## tetragonal Ta2CrZn (#123)
DFT-r2SCAN results
cell volume per atom: 15.3 Å³ per atom

## monoclinic Cu4CoSi2S7 (#5)
DFT-HSE06 results
remark: not the ground state
cell volume per atom: 18.0 Å³ per atom

## C2H6Zn (P21/c)
PET-MAD-S 1.6+D3(BJ) (machine-learned potential) results
cell volume per atom: 9.4 Å³ per atom
observed: volume = 10.61 Å³/atom (150 K, diffraction)

## hexagonal InGaS3 (#169), -3% [0001] uniaxial strain
DFT-PBEsol results
cell volume per atom: 23.0 Å³ per atom